DFT results

## Co₂TiGa (Fm3̄m)
PBEsol results
ΔEf: -0.56 eV/atom
measured: formation enthalpy -216.8 kJ/mol, or -0.5617 eV/atom (powder, 298 K, high-temperature direct synthesis calorimetry)

## Heusler Rh₂MnSn
BLYP results
remark: in its own antiferromagnetic order
magnetic moment: 0.00 μ_B/atom
measured: saturation moment per atom 0.775 μB (Heusler, 5 K)

## NaVSi₂O₆ pyroxene
rVV10 results
unit-cell parameter a: 9.761 Å
cell length b: 8.757 Å
unit-cell parameter c: 5.331 Å
unit cell parameter beta: 106.26 degrees
measured: a = 9.634, b = 8.741, c = 5.296 Å (on the paper's own axes)

## Li3BO3 (P21/c)
BLYP results
ΔEf: -2.43 eV/atom

## MnNb2O6 (Pbcn)
B3LYP results
unit-cell parameter a: 14.518 Å
cell length b: 5.856 Å
unit-cell parameter c: 5.117 Å
measured: a = 14.424, b = 5.761, c = 5.084 Å (diffraction, on the paper's own axes)

## alpha-divanadium carbide
PBE results
longitudinal sound velocity: 8.38 km s⁻¹
S-wave velocity VS: 4.57 km s⁻¹
Debye characteristic temperature: 683 K
measured: V2C (phase not stated): Debye temperature 490 K (calorimetric, low-temperature specific heat)

## CdCl2-type nickel iodide (R3̄m)
BLYP results
remark: it relaxed far from the starting structure; of the electrons alone, at long wavelengths
RI: 2.08
Δn: 1.01

## B2 RuGa (Pm-3m)
revPBE results
magnetic moment: 0.00 μ_B/atom

## diamond-cubic Ge (Fd-3m)
r2SCAN0 results
cell volume per atom: 22.4 Å3/atom
measured: volume 22.63 Å³/atom (298 K, diffraction)

## CaB₆ (calcium hexaboride) (Pm3̄m)
r2SCAN+rVV10 results
incompressibility: 157 GPa
measured: bulk modulus 170 GPa (powder, synchrotron XRD in a diamond anvil cell at room temperature)

## L12 TiRh₃
PBE0 results
Debye characteristic temperature: 536 K
measured: Debye temperature 526 K (calorimetric)

## C15 ZrZn₂
vdW-DF3-opt2 results
magnetic moment: 0.27 μ_B/atom
measured: saturation moment per atom 0.04 μB (0 K, sample A)

## hexagonal Pd₂Ge
r2SCANh results
unit-cell parameter a: 6.635 Å
unit-cell parameter c: 3.521 Å
measured: a = 6.712, c = 3.408 Å (Fe2P type)

## KTP-type potassium titanyl arsenate
PBE0 results
unit-cell parameter a: 13.161 Å
cell length b: 6.591 Å
unit-cell parameter c: 10.782 Å
measured: a = 13.138, b = 6.582, c = 10.787 Å (diffraction, on the paper's own axes)

## 2H-tungsten diselenide
PBE+U results
highest Γ-point phonon frequency including LO-TO splitting: 300 cm^-1

## HoVO₄ (holmium orthovanadate) (I4₁/amd)
HSEsol results
cell volume per atom: 12.8 Å3/atom
measured: volume 13.30 Å³/atom (diffraction)

## hcp thulium
revPBE+D3 results
remark: 4f moments left out
site-resolved spin magnetic moment of Tm: 0.00 Bohr magnetons
measured: ordered moment 7 μB (hexagonal, for Tm, neutron diffraction)

## calcite CaCO3 (R-3c)
rev-vdW-DF2, Reuss's bound, as under hydrostatic pressure results
incompressibility: 76 GPa
measured: bulk modulus 73.2 GPa (calcite)

## K₂CrO₄ (potassium chromate) (Pnma)
revPBE+D3 results
remark: the highest of several in any direction
zone-center LO phonon frequency: 955 cm^-1

## Magnéli phase tetravanadium heptoxide
HSEsol results
Debye characteristic temperature: 711 K
measured: Debye temperature 729 K

## cubic rubidium hexabromotellurate
revTPSS results
ΔEf: -1.10 eV/atom

## Ba2CuTeO6 (C2/m)
r2SCAN+D4 results
ΔEf: -2.05 eV/atom

## szomolnokite (FeSO4·H2O) (C2/c)
r2SCAN+D3 results
remark: D3 may have made this false; in its own antiferromagnetic order
magnetic moment: 0.00 μ_B/atom

## Cs₂SO₄ (cesium sulfate) (Pnma)
PET-MAD, harmonic, on a structure that the potential relaxed and DFT didn't results
remark: without LO-TO splitting
maximum zone-center phonon frequency (no LO-TO splitting): 1124 cm^-1